{"compound": "fluorite-type CoSi2", "space_group": "Fm-3m", "system": "(110) surface, 5.7 Å film", "method": "DFT (PBE)", "mean distance to the nearest neighbour [Å]": 2.296, "distance between the film's outermost nuclei [Å]": 3.801, "shortest distance between two atoms [Å]": 2.282}
{"compound": "GeSi3O8", "space_group": "Cmmm", "system": "neutral O interstitial, 24-atom cell, from the pure elements", "method": "DFT (PBEsol)", "remark": "doubtful: it includes the strain energy of another functional's geometry", "formation energy [eV]": 4.06}
{"compound": "AlF3", "space_group": "Pm-3m", "system": "Mg substituting for Al, 1 in 8", "method": "DFT (PBE)", "substitution energy [eV]": 4.20}
{"compound": "2H-silicon carbide", "system": "neutral missing Si atom (v_Si), 36-atom cell", "method": "DFT (PBEsol)", "remark": "doubtful", "net spin moment of the cell [μB]": 0.225, "largest spin moment on one atom [μB]": 0.219}
{"compound": "W2S3Te", "space_group": "P3m1", "method": "PBE+D3(BJ)", "lattice constant a [Å]": 3.234, "lattice constant c [Å]": 12.53}
{"compound": "černýite (copper cadmium tin sulfide)", "method": "DFT-LDA", "theoretical widest gap near the Fermi level [eV]": 0.467, "theoretical gap between filled and empty levels [eV]": 0.084, "measured": "band gap = 1.38 eV"}
{"compound": "ordered Hf0.5Zr0.5Se2", "space_group": "R-3m", "method": "DFT (PBEsol)", "formation energy [eV per atom]": -1.07}
{"compound": "Cr2HfZr3N6", "space_group": "P-62m", "method": "TPSS", "remark": "doubtful: it includes the strain energy of another functional's geometry", "formation energy [eV per atom]": -1.17}